Simulation summary

ZrPI (Pmmn) by HSE → calculated band gap 0.45 eV
hexagonal yttrium(III) oxide (P3̄m1) by r2SCAN+rVV10 → cell volume per atom 13.4 Å3/atom [experiment: Y2O3 (Ia-3): volume 14.89 Å³/atom (diffraction)]
PbO (lead monoxide) (P2₁3) by HSE → calculated band gap 3.07 eV [experiment: PbO (phase not stated): band gap 2.8 eV]
PtTiSi (F4̄3m) by r²SCAN → crystallographic density D_x 8.91 g/cm3, formation energy with respect to competing phases 12 meV/atom, atomization energy per atom 6.07 eV/atom